Computed values

When a vacancy of Ga next to a vacancy of N in wurtzite GaN in P63mc (charge +3, spin 3/2, about Cs symmetry) is calculated with PBEsol on HSE06 geometries (remark: a state with opposed spins is lower; the ground state is unsure), the total net spin on gallium atoms is 0.02 electrons and the total net spin on nitrogen atoms is 2.98 electrons.

We ran DFT-HSE06 on an interstitial O2 molecule in amorphous Ga-Zn oxide (Ga:Zn = 1:5) (at a site beside a void where it rests at charge 0 as a triplet O2 molecule, with O bonded to no metal, and O bonded to Zn at 2.47 Å) (remark: a learned potential made the glass; not checked against measurements, and a related check on crystals missed; one site in one model; includes a lasting rearrangement of the glass) and found that its (0/2−) level's depth below the conduction band minimum is 1.03 eV and its (−/2−) level's depth below the conduction band minimum is 1.10 eV.

When HfO2 in space group Pca2₁ (No. 29) (coherent with the (011) plane of the polar phase at +1% biaxial strain, in its own most stable orientation) is calculated with r2SCAN+rVV10 (remark: not checked against measurements), the shortest pseudocubic lattice parameter is 5.020 Å, the intermediate pseudocubic lattice parameter is 5.052 Å and the longest pseudocubic axis is 5.283 Å.

When H2O2-mediated Ge–O bond scission in the GeO2 model cluster Ge(OH)3-OGeH3 in water without cleavage of the etchant's O–O bond (microsolvated by 3 extra waters, 1 mol/L etchant, associative route) is calculated with PBE0-D3(BJ)/SMD//B3LYP-D4 (remark: this method missed its lab check; in ωB97M-V/SMD it lies below a neighboring minimum, so is no barrier from that side), the Gibbs free energy change at 25 °C from the isolated reactants to the third transition state (transfer of hydrogen) is 48.6 kJ/mol.

When a vacancy of Zn next to interstitial H in wurtzite ZnO in P63mc (charge +1, spin 1, about Cs symmetry, nucleus: O with 4 Zn at 1.95 to 1.99 Å, 3.04 Å from the atom with the most spin, mean of 2 alike) is calculated with PBEsol on HSE06 geometries, the ¹⁷O isotropic hyperfine coupling constant is -0.76 MHz, the ¹⁷O anisotropic HFCC A_aniso (A∥ = A_iso + 2A_aniso) is -3.24 MHz, the ¹⁷O quadrupolar coupling constant CQ is -0.52 MHz and the atomic spin population (Voronoi partitioning) is 0.044 electrons.

When gaseous CoH(CO)3 (name: tricarbonylhydridocobalt) is calculated with ωB97M-V//ωB97X-D3(BJ), the cation relaxation energy (E_relaxed − E_neutral geometry) is -0.32 eV and the E(anion//anion) − E(anion//neutral) is -0.57 eV.

We ran r2SCAN+rVV10 on an Ag(100) substrate with a pseudomorphic Zn coating (3 atomic layers thick) and found that its E_vac − EF is 4.15 eV, its shortest interfacial bond length to substrate Ag is 2.74 Å, its Bader charge per atom in the first layer is 0.14 e and its top-layer spin magnetic moment per atom (Hirshfeld, absolute value) is 0.00 μ_B.

We ran HSE06 ΔSCF on r2SCAN+rVV10 geometries on a surface Si atom (bonded to 3 N, and to O of the adsorbate; 1.5 Å below the adsorbate-free surface's top heavy atom) beside reacted W(CO)6 (turned into C6H2NO6W (with NH2 from the slab, on Si)) on β-Si3N4(0001) slab terminated by 6.0 NH2 and 6.0 NH per square nanometer of surface (adsorbate coverage of 0.67 per nm²) (remark: its lab check passed, but had no case like this; other products may be lower) and found that its Si 2p3/2 XPS binding energy referred to the vacuum level of the surface before adsorption and calibrated to a single measured peak is 105.38 eV and its XPS chemical shift of Si 2p3/2 from the substrate component is 0.70 eV.

We ran DFT-PBEsol on a silicon self-interstitial in trinickel silicide (Ni3Si) in Pm-3m, no. 221 (remark: the same calculation in r2SCAN missed its lab check on diffusion in compounds; its lowest form is Si on Ni's site plus Ni interstitial) and found that its diffusion energy barrier is 0.37 eV, its Q (formation plus migration), stoichiometric crystal at 300 °C is 4.61 eV and its Esp − E_unrec, saddle point minus unreconstructed defect is 0.17 eV.

We ran RPBE//rev-vdW-DF2 on AlH3Cl on the mixed aluminum/cobalt-terminated CoAl (110) surface (remark: the same calculation in rev-vdW-DF2 missed its lab check) and found that its formation energy with Al(s), HCl(g) and H2(g) as reference states is -2.83 eV.

We ran rev-vdW-DF2 on the band of the rock of CH3 bonded to C (mixed with the C-C stretch of CH3 bonded to C; rock of CH3 bonded to N; the 2nd highest in wavenumber of 4 such; 4 modes per cell) at the reacting site after the step Si-H* + Hf(NEtMe)4 → Si-Hf(NEtMe)3* + HNEtMe on Si(100)-(2×1), with one H on each dimer atom (1.2 nm² cell) (remark: not checked against measurements; the product may have lower forms) and found that its IR intensity per cell from the dynamic dipole normal to the surface is 5.0 km/mol.

We ran transition-state theory on r2SCAN+rVV10 on the reaction N-H* + Hf(NMe2)4 → N-Hf(NMe2)3* + HNMe2 (Hf(NMe2)4 = tetrakis(dimethylamido)hafnium) on amorphous Si2N2O with surface coverages of 1.7 nm⁻² for NH2, 3.4 nm⁻² for OH and 3.4 nm⁻² for NH (at a gas pressure of 10 Pa, in a 1.18 nm² simulation cell) (remark: this method missed its lab check on sticking probabilities; crowded by its periodic images; its edge-sharing tetrahedra may be unusually reactive; one patch of a glass that a learned potential made; the adsorbed molecule has a nearly broken bond; the saddle may be that of another motion; the slab has a lower form; with estimated vibrations) and found that its log10 of the net rate per site in s⁻¹ at 150 °C, ignoring competing reactions is 1.7, its log10 of the net rate per site in s⁻¹ at 250 °C, ignoring competing reactions is -0.4, its log10 of the net rate per site in s⁻¹ at 350 °C, ignoring competing reactions is -1.8 and its log10 of the net rate per site in s⁻¹ at 450 °C, ignoring competing reactions is -2.8.

We ran rev-vdW-DF2 on CH3NC(CH2)N* → CH2CN* + CH3N* on Al-terminated RuAl(100) (remark: not checked against measurements) and found that its reaction energy with each species adsorbed separately is 0.88 eV.

We ran DFT-HSE06 on fluorine-site nitrogen in rutile magnesium difluoride and found that its zero-phonon energy for hole capture at a centre of charge -1 is 6.20 eV, its lattice reorganization energy λ (h⁺ capture, initial q = -1) is 1.72 eV, its average phonon energy for hole capture in charge state -1 is 61 meV, its lower bound on the electron–phonon coupling strength (Huang–Rhys S) for hole capture at defect charge -1 is 28.0, its classical barrier ΔEb for non-radiative hole capture in the -1 charge state is 2.93 eV and its PL peak position for radiative hole capture by the -1 charge state is 4.49 eV.

We ran HSE06-D3(BJ)//r2SCAN+rVV10 on the ligand transfer F* + SiHCl(CH3)2 → Cl* + SiHF(CH3)2, which hands Cl to a top Ga atom (originally bonded to 3 F and 2 O) on fluorinated β-Ga2O3(010), with 11.6 F per nm² (1.37 nm² cell) (remark: not checked against measurements; the surface is metastable, as it has a lower form) and found that its ΔE_ads before reaction (negative if bound) is -1.06 eV and its energy change from the separated reactants to the products as adsorbed, desorption not included is -0.51 eV.

We ran DFT-r2SCAN on wurtzite AlN with Mg on 16.7% of the cation sites and Ti on 16.7% of the cation sites ((0001) film at +3% biaxial strain, one quasi-random Al32Mg8Ti8N48 cell, single domain) (remark: not checked against measurements) and found that its elastic constant C11 is 294 GPa, its elastic constant C12 is 110 GPa, its elastic constant C13 is 116 GPa, its elastic constant C33 is 161 GPa and its elastic constant C44 is 118 GPa.

We ran DFT-r2SCAN on tungsten(IV) telluride (WTe2) in Pmn21, no. 31 (axes labelled in order of increasing length, a to c) (remark: without dispersion, so weakly bound layers or chains may lie too far apart) and found that its length of lattice vector a is 3.511 Å, its unit-cell edge length b is 6.306 Å and its unit-cell edge length c is 15.084 Å. In the lab, it shows a = 3.496, b = 6.282, c = 14.073 Å (orthorhombic Td, earlier experimental lattice parameter, on the paper's own axes).

We ran r2SCAN with semicore states on an O atom (bonded to 1 In and 2 Ga at 1.84 to 2.20 Å) in amorphous InGaZnO4 of low density (5.53 g/cm³) (defect-free, quenched sample 8) (remark: such values missed their lab check; a learned potential made the glass) and found that its ¹⁷O C_Q is 5.84 MHz.

We ran rev-vdW-DF2 on the reaction Rh(C2H4)2Cp(g) + AlI3(g) + 1/2 H2(g) → RhAl(s) + CpH(g) + 2 C2H4(g) + 3/2 I2(g) (remark: this method missed its lab check, putting depositions too far uphill) and found that its ΔE_rxn (electronic) is 0.91 eV, its ΔrG at 200 °C, pi = 1 bar for every gas is -0.50 eV, its ΔrG at 300 °C, pi = 1 bar for every gas is -0.78 eV and its ΔrG at 400 °C, pi = 1 bar for every gas is -1.06 eV.

When silicon-site gallium in alpha-quartz silicon(IV) oxide in P3221, no. 154 (most favourable atomic arrangement for each defect charge) is calculated with DFT-HSE06 (remark: not checked against measurements), the relaxation volume in charge state +1 with the Fermi level at the valence band maximum is 7.7 Å³ and the relaxation volume in charge state +1 with the Fermi level at the conduction band minimum is 24.5 Å³.

We ran TASK on r2SCAN geometries on 4H-SiC (P63mc) with Ge on 6.25% of the C sites (3.0×10²¹ cm⁻³) (periodic array of neutral dopants, site beside 4 Si (hexagonal), at the undoped r2SCAN lattice, site symmetry 3m, no spin-orbit coupling) (remark: not checked against measurements; another form is close in energy, and other methods may prefer it) and found that its number of delocalized host-band carriers per dopant atom is 0.00.

We ran transition-state theory on rev-vdW-DF2//r2SCAN+rVV10 on the reaction CH3S* → CH3* + S* at a full inhibitor layer of methanethiol (bound by MeSH → CH3S* + ½ H2; 8.1 per nm²) on bare W(110) (1.48 nm² cell) (remark: r2SCAN+rVV10 missed its lab check on layers' densities and losses; a higher saddle may lie on the way; other bonds change too; the product can fall back, so it assumes a further step that takes 1 s; the products may lie far above their lowest places) and found that its log10 of the net rate per site in s⁻¹ at 150 °C, ignoring competing reactions is -2.2, its log10 of the net rate per site in s⁻¹ at 250 °C, ignoring competing reactions is -1.8, its log10 of the net rate per site in s⁻¹ at 350 °C, ignoring competing reactions is -1.5 and its log10 of the net rate per site in s⁻¹ at 450 °C, ignoring competing reactions is -1.3.

We ran r2SCAN + spin-orbit coupling + Boltzmann transport with a constant mean free path on Zr5AlSb3 in P63/mcm, no. 193 (structure optimized with r2SCAN) (remark: the same calculation in r2SCAN missed its lab check) and found that its Hall carrier density at 295 K from the absolute value of the average Hall coefficient is 4.55 ×10²² cm⁻³ and its Hall mobility at 295 K divided by the mean free path in nm is 0.386 cm²/(V s).

We ran HSE06 on r2SCAN+rVV10 geometries on polar orthorhombic (Pca21) HfO2 with Y on 12.5% of the cation sites and Ta on 12.5% of the cation sites (stress-free, one quasi-random Hf24Y4Ta4O64 cell, uniform polarization reversal with the polar and spacer layers swapping roles) (remark: not checked against measurements; may be too low, as this method's own top may lie elsewhere; another path to the same state is lower) and found that its activation barrier for ferroelectric switching is 27.5 meV per formula unit.

We ran r2SCAN+rVV10 on the reaction O-H* + HfCl4 → O-HfCl3* + HCl at a full inhibitor layer of (dimethylamino)trimethylsilane (bound by SiMe3(NMe2) + H* → SiC3H9* + C2H7N; 2.7 per nm²) on amorphous Al2O3 with 7.2 OH per nm² (1.11 nm² cell) (remark: one patch of a glass that a learned potential made; the slab has a lower form) and found that its length of the reacting H–Cl bond in the transition-state structure is 1.36 Å, its length of the reacting Hf–O bond in the transition-state structure is 2.16 Å, its length of the reacting O–H bond in the transition-state structure is 1.63 Å and its length of the reacting Hf–Cl bond in the transition-state structure is 2.97 Å.

We ran PBE0-D3(BJ) on the gas-phase reaction BiMe3 + HF → BiMe2F + CH4 (remark: not checked against measurements; the barrier from the reactants' complex may be much higher) and found that its ΔH^‡ at 298 K for one step, referenced to isolated reactants is 90.6 kJ/mol and its entropy of activation at 298 K and 1 bar (elementary step, from separated reactants) is -132 J/(mol K).

We ran DFT-PBEsol on aluminum-site indium in θ-copper dialuminide in I4/mcm, no. 140 (remark: not checked against measurements) and found that its lowest eigenvalue of the elastic dipole tensor (positive for lattice expansion) is 4.4 eV, its intermediate eigenvalue of the elastic dipole tensor (positive for lattice expansion) is 4.8 eV and its largest principal value of the elastic dipole tensor (positive for lattice expansion) is 5.6 eV.

We ran r2SCAN+rVV10//rev-vdW-DF2 on the reaction Mo(N(CH3)2)2* → Mo(N(CH3)2)* + N(CH3)2* on Si-terminated tetragonal MoSi2(112) (remark: this method puts whole depositions too far uphill) and found that its reaction energy with each species adsorbed separately is 0.30 eV.

When an isolated neutral H–Ag atom pair (lowest-energy spin-unrestricted solution found) is calculated with scalar-relativistic r2SCAN, the Nα − Nβ at R = 0.6 Å is 0.00, the Nα − Nβ at R = 0.7 Å is 0.00, the Nα − Nβ at R = 0.8 Å is 0.00, the Nα − Nβ at R = 0.9 Å is 0.00, the Nα − Nβ at R = 1 Å is 0.00 and the Nα − Nβ at R = 1.1 Å is 0.00.

We ran optB88-vdW//rev-vdW-DF2 on CH3CHCH2(a) → CH2CHCH2(a) + H(a) on CoSi(100)-Co/Si (remark: not checked against measurements) and found that its reaction energy with each species adsorbed separately is 0.12 eV.

We ran B2GP-PLYP-D3(BJ)//ωB97X-D3(BJ) on the gas-phase ion-pair formation e⁻ + SiH3(dmp) → SiH3⁻ + dmp⁺ (rearranged) + e⁻ (dmp: 3-dimethylaminopropyl) (remark: not checked against measurements) and found that its minimum energy thermochemically required for the reaction at 0 K is 7.26 eV.

We ran ωB97M-V//r2SCAN+rVV10 on the reaction O-H* + Si(nPr)(OMe)3 → O-Si(nPr)(OMe)2* + MeOH (Si(nPr)(OMe)3 = trimethoxy(propyl)silane) on hydroxylated monoclinic ZrO2(-111), with 4.5 bridging OH per nm² (1.33 nm² cell) (remark: r2SCAN+rVV10 missed its lab check on barriers; includes a rearrangement of the surface) and found that its activation barrier from the adsorbed state is 0.56 eV.